DFT results

## inverse spinel CuFe2O4 [Imma]
r2SCAN+rVV10 results
calculated band gap: 0.53 eV

## monoclinic AuTeI [P2₁/c]
GGA-PBEsol results
calculated band gap: 0.90 eV
experiment: optical gap = 0.9 eV (approximate value, spectral reflectance)

## Eu3S4 [I-43d]
revPBE+D3 results
calculated band gap: 0.00 eV
experiment: optical gap = 1.7 eV (Th3P4 type, optical absorption edge)

## tetragonal Fe₂Ge₃ [P4̄c2]
AM05 results
calculated band gap: 0.09 eV

## monoclinic BaAl₄Se₇ [Pc], geometry: r2SCAN-rVV10
r2SCAN0 results
calculated band gap: 4.32 eV

## CuMnO2 [C2/m]
r2SCAN0 results
calculated band gap: 2.99 eV

## diamond-cubic germanium, r2SCAN-optimized structure
B3LYP results
calculated band gap: 0.77 eV

## α-antimony telluride
HSE06+D3 results
calculated band gap: 0.20 eV
experiment: band gap = 0.3 eV (300 K)

## Li2In2SiS6 [Cc]
vdW-DF-cx results
calculated band gap: 2.10 eV
experiment: band gap = 3.61 eV

## matlockite-type barium fluorochloride [P4/nmm]
rev-vdW-DF2 results
calculated band gap: 5.31 eV

## rhombohedral AgAsSe₂ [R3̄m]
revTPSS results
calculated band gap: 0.00 eV
experiment: AgAsSe2 (rocksalt (B1), Fm-3m): band gap = 0.9 eV

## calciotantite (CaTa₄O₁₁)
vdW-DF2 results
calculated band gap: 3.49 eV
experiment: band gap = 4.5 eV (optical transmission)

## triclinic silver dimolybdate [P1̄]
PBE0 results
remark: it relaxed far from the starting structure
calculated band gap: 4.17 eV
experiment: band gap = 2.63 eV (diffuse reflectance)

## orthorhombic arsenic pentoxide
HSE06 results
calculated band gap: 3.82 eV

## monoclinic Li₂In₂SiSe₆ [Cc]
HSEsol results
calculated band gap: 2.43 eV
experiment: band gap = 2.54 eV (powder)

## tetragonal lanthanum copper oxyselenide [P4/nmm]
r2SCAN0 results
calculated band gap: 3.74 eV
experiment: band gap = 2.8 eV (ZrCuSiAs type)

## In2Te3 [Imm2]
PBE0 results
calculated band gap: 1.57 eV
experiment: In2Te3 (α, F-43m): band gap = 1.2 eV (0 K)

## orthorhombic BaV₂O₅(SeO₃) [Pnma], r2SCAN-optimized structure
CAM-B3LYP results
calculated band gap: 6.35 eV
experiment: band gap = 2.13 eV (powder, UV-vis diffuse reflectance)

## orthorhombic antimony selenide
revPBE+D3 results
calculated band gap: 0.71 eV
experiment: band gap = 1.29 eV (orthorhombic, (Sb4Se6)n ribbons along c, single crystal, 300 K, optical absorption)

## löllingite-type ruthenium diarsenide, r2SCAN-optimized structure
HSE06 results
calculated band gap: 0.95 eV
experiment: band gap = 0.69 eV (powder, temperature-dependent resistivity)

## orthorhombic LaScO3 [Pnma], on the r2SCAN structure
DD-RSH-CAM with spin-orbit coupling results
calculated band gap: 7.19 eV
experiment: band gap = 6.0 eV (onset of optical conductivity)

## SrSeO4 [P21/c], on the r2SCAN structure
DD-r2SCANH with spin-orbit coupling results
calculated band gap: 8.15 eV

## monoclinic NaSb [P2₁/c]
HSE06 results
calculated band gap: 0.91 eV
experiment: band gap = 0.82 eV

## chalcopyrite AgGaS2 [I-42d], on the r2SCAN structure
r2SCAN0 results
calculated band gap: 3.22 eV
experiment: band gap = 2.7 eV (300 K, thermal gap)

## sodium beta-alumina (NaAl₁₁O₁₇)
r2SCAN0 results
calculated band gap: 7.78 eV
experiment: band gap = 6.0 eV (β-alumina)

## cubic boron arsenide, r2SCAN-optimized structure
G0W0@r2SCAN, plus r2SCAN's shift by spin-orbit coupling results
calculated band gap: 2.00 eV
experiment: band gap = 1.82 eV (cubic (zinc blende), single crystal, 300 K, UV-visible absorption)

## tetragonal scheelite bismuth vanadate
HSEsol results
calculated band gap: 3.29 eV

## MnGeO3 [Pbca]
r2SCANh results
calculated band gap: 2.33 eV

## orthorhombic thallium tetrathiophosphate [Pnma], geometry: r2SCAN-rVV10
HLE17 results
calculated band gap: 2.59 eV
experiment: band gap = 2.2 eV (from P K emission and absorption edges, error 0.3 eV, X-ray emission and absorption)

## orthorhombic lanthanum gallate, r2SCAN-optimized structure
DD-RSH-CAM with spin-orbit coupling results
calculated band gap: 6.48 eV
experiment: band gap = 4.4 eV

## defect chalcopyrite HgIn₂Te₄
B3LYP results
calculated band gap: 1.42 eV
experiment: band gap = 0.86 eV (defect chalcopyrite (uncertain), 298 K)

## RbSn2Br5 [I4/mcm], on the r2SCAN+rVV10 structure
G0W0@r2SCAN, plus r2SCAN's shift by spin-orbit coupling results
calculated band gap: 3.87 eV
experiment: optical gap = 3.08 eV (powder, 295 K, diffuse reflectance)